TaMoN2 (P4/mmm), on the lattice of TaNbN2 by TPSS (remark: doubtful) → mean Fermi speed 5.474 10⁵ m/s
PtO$_{2}$ (platinum dioxide) (Fm$\bar{3}$m, No. 225) by DFT-r2SCAN → mean Fermi speed 5.040 10⁵ m/s, E − E$_{rutile}$ 479.6 meV per atom
Bi (bismuth) (P4/nmm, No. 129), at 1.5 GPa by optB88-vdW (remark: doubtful) → mean Fermi speed 13.09 10⁵ m/s
hcp zirconium by DFT-r2SCAN (remark: doubtful) → mean Fermi speed 3.440 10⁵ m/s
AsBGaSb (R3m, No. 160), at 1 GPa by DFT-PBEsol (remark: doubtful) → mean Fermi speed 9.286 10⁵ m/s
L21 Co$_{2}$FeSi, -0.5% biaxial strain in the (001) plane by DFT-PBEsol → mean Fermi speed 2.634 10⁵ m/s, maximum site-projected spin moment 2.663 Bohr magnetons, energy relative to the unstrained structure 0.356 meV per atom, average in-plane stress (σ$_{xx}$ + σ$_{yy}$)/2 (tensile > 0) -0.716 GPa; vs observed: unstrained Co2FeSi (L2_1 full Heusler, Fm-3m): ordered moment 2.6 μB (for Fe, 300 K, XMCD at L2)
AuPt$_{3}$ (Pm$\bar{3}$m, No. 221) by DFT (LDA) (remark: doubtful) → mean Fermi speed 3.739 10⁵ m/s
In$_{3}$La (Pm$\bar{3}$m, No. 221) by DFT-PBEsol (remark: doubtful) → mean Fermi speed 5.487 10⁵ m/s